Crystal & Functional & Mean atomic volume [Å³/atom] & measured \\
\hline
stibnite-type bismuth sulfide & SCAN+rVV10 & 25.1 & volume = 25.35 Å³/atom (diffraction) \\